1. Sr7MnZr8(BO3)16 (R-3): r2SCAN0 (remark: the magnetic order is undecided) maximum atomic magnetic moment μ_max 4.52 μB, net magnetization 0.06 T
2. Heusler Fe2CrAl: r2SCAN meta-GGA maximum atomic magnetic moment μ_max 2.40 μB, net magnetization 0.00 T, magnitude of the spin polarization at the Fermi level 0.00 %; vs expt.: saturation moment per atom 0.3952 μB (2 K, SQUID)
3. SrLaMnNbO6 (Pc): r2SCAN meta-GGA maximum atomic magnetic moment μ_max 4.13 μB, net magnetization 0.00 T, energy of the lowest non-ferromagnetic order relative to the ferromagnetic state -12 meV per magnetic atom
4. SrNi3 (R-3m): r2SCAN meta-GGA (remark: the magnetic order is undecided) maximum atomic magnetic moment μ_max 0.54 μB, net magnetization 0.20 T, magnitude of the spin polarization at the Fermi level 58 %, energy of the lowest non-ferromagnetic order relative to the ferromagnetic state 1 meV per magnetic atom